First-principles data

With AM05, we obtain for Ti4AlN3 MAX phase (remark: the same as without the splitting, since it is a metal in AM05) a highest vibrational frequency at Γ including longitudinal-transverse optical splitting of 622 cm-1.
With revPBE, we obtain for Fe2LuO4 (space group #166) a m_spin(Fe) of 3.40 μ_B.
With r²SCAN with independent particles and HSE06's gap, at 589 nm, we obtain for perovskite ScGdO3 (structure from r2SCAN relaxation) an optical refractive index of 2.05 and a Δn of 0.0489. Experiment gives ScGdO3 (Pnma) a refractive index of 2.17 (film, ellipsometry at 400 nm).
With rVV10, we obtain for Heusler AlTaNi2 a unit-cell parameter a of 6.013 Å. Measurements on it find a = 5.96 Å.
With PBE+D3, we obtain for orthorhombic LuFeO3 (space group Pnma) a m_spin(Fe) of 3.50 μ_B. As measured, LuFeO3 (P63cm) has an ordered moment of 2.84 μB (for Fe, at 6 K, by neutron diffraction, on a bulk sol-gel sample).
With rev-vdW-DF2, we obtain for TiAg2Cs2S4 (space group #132) a unit-cell parameter a of 6.004 Å and a length of lattice vector c of 13.623 Å. When it is measured, a = 6.024, c = 13.566 Å (153 K, X-ray diffraction).
With HSE06+D3, we obtain for rock salt EuO a m_spin(Eu) of 6.75 μ_B. In experiments on it, the ordered moment is 6.9 μB (rock salt, for Eu).
With optB86b-vdW, we obtain for TbPO4 (space group #141) a unit-cell parameter a of 6.931 Å and a length of lattice vector c of 6.066 Å. Experimentally, it has a = 6.932, c = 6.061 Å (xenotime, single crystal, single-crystal X-ray diffraction).
With r²SCAN+rVV10, we obtain for diamond cubic Si (space group #227) an energy required to separate the solid into free neutral atoms of 4.82 eV/atom. In experiments on it, the cohesive energy is 4.66 eV per atom (diamond, 0 K).
With DFT-HSE06, we obtain for euclase (BeAlSiO5H) an effective isotropic shear modulus μ of 99.8 GPa, an isotropic Young's modulus of 247 GPa, a ν_iso of 0.238, a C11 of 292 GPa, a C12 of 86.3 GPa and a C13 of 104 GPa.
Calculations on AlGdO3 perovskite with PBE+D3 yield an effective isotropic shear modulus μ of 114 GPa, an isotropic Young's modulus of 286 GPa, a ν_iso of 0.251, a C11 of 286 GPa, a C12 of 119 GPa and a C13 of 118 GPa. Measurements on it find a shear modulus of 120 GPa (perovskite, isotropic aggregate).
Calculations on zinc blende GaSb with DFT (LDA) yield a theoretical min. direct gap of 0.07 eV. As measured, it has a band gap of 0.7 eV (sphalerite).
With HSE06+D3, we obtain for kalininite (Cr2ZnS4) (remark: D3 may have made this false) a m_spin(Cr) of 2.83 μ_B.
With r²SCANh, we obtain for sellaite (MgF2) (remark: of the electrons alone, at long wavelengths) an optical refractive index of 1.39 and a Δn of 0.0121. As measured, it has a refractive index of 1.37 (at 2300 nm) and a size of the birefringence of 0.012 (single crystal, green light, optically positive).
Calculations on hcp Tm (space group P63/mmc) with vdW-DF2 yield a unit-cell parameter a of 3.603 Å and a length of lattice vector c of 5.604 Å. Experiment gives Tm (P63/mmc) a = 3.538, c = 5.555 Å.
With DFT-HSE06, we obtain for Co3V (space group #194) a unit-cell parameter a of 5.248 Å and a length of lattice vector c of 12.747 Å. As measured, it has a = 5.032, c = 12.27 Å (diffraction).
With DFT-HSE06, we obtain for ErSi2 (space group #191) a V/N of 18 Å3/atom.
With LAK, we obtain for haydeeite (Cu3MgO6H6Cl2) a speed of sound for longitudinal waves of 5.21 km/s, a transverse sound velocity vt of 2.93 km/s and a T_Debye of 429 K.
Calculations on wurtzite InN (space group P63mc) with LAK yield a V/N of 16 Å3/atom. Experimentally, it has a volume of 15.39 Å³/atom (diffraction).
Calculations on FeAl2O4 (space group Fd-3m) with DFT-HSE06 yield a K0 of 207 GPa. When it is measured, the bulk modulus is 193.9 GPa (normal spinel, literature compression study).
With revPBE, we obtain for FePS3 (space group #12) a theoretical min. direct gap of 0.72 eV.
With PBE0, we obtain for CuBaB2O5 (space group #5) a total magnetic moment per atom of 0.1 μ_B/atom.
With revTPSS, we obtain for lawrencite (FeCl2) (space group R-3m) (remark: it relaxed far from the starting structure) a ΔEf of -0.7 eV/atom. As measured, it has a formation enthalpy of -341.8 kJ/mol (lawrencite, 298 K).
With r²SCAN+D3, we obtain for B2 RuHf a V/N of 17 Å3/atom. Experimentally, RuHf (Pm-3m) has a volume of 16.90 Å³/atom (diffraction).
With B3LYP, we obtain for InCdCsTe3 (space group #15) (geometry optimized at the r²SCAN+rVV10 level) a theoretical band gap Eg of 2.4 eV. Experiment gives it a band gap of 1.78 eV (monoclinic).
Calculations on orthorhombic CrSmO3 with LAK yield a V/N of 12 Å3/atom. Experiment gives CrSmO3 (Pm-3m) a volume of 11.50 Å³/atom (diffraction).
With vdW-DF3-opt2, we obtain for In3CuK2Se6 (space group #15) a theoretical band gap Eg of 0.6 eV.
Calculations on Ru3Ba4O10 (space group #64) with HSEsol yield a V/N of 14 Å3/atom.
With SCAN, we obtain for marcasite-type RuP2 (space group Pnnm) a V/N of 14 Å3/atom. Experimentally, it has a volume of 14.42 Å³/atom (diffraction).
With r²SCAN0, we obtain for SnZr2C MAX phase a unit-cell parameter a of 3.351 Å and a length of lattice vector c of 14.653 Å. When it is measured, a = 3.358, c = 14.57 Å (211 MAX phase).
Calculations on rock salt CrN with vdW-DF2 (remark: in its own antiferromagnetic order) yield a total magnetic moment per atom of 0.0 μ_B/atom.
With r²SCAN+D3, we obtain for beta-MnS (space group #216) a unit-cell parameter a of 5.504 Å. When it is measured, a = 5.61 Å (zincblende, red form).